Simulation summary

Calculations on rutile HfO2 (P42/mnm) with AM05 yield a computed band gap of 3.90 eV. In experiments on HfO2 (P21/c), the band gap is 5.9 eV.
With GGA-PBEsol, we obtain for B-Gd₂O₃ (ε_biax = -1.2% in the (001) plane) a total magnetic moment per atom of 2.80 μB per atom.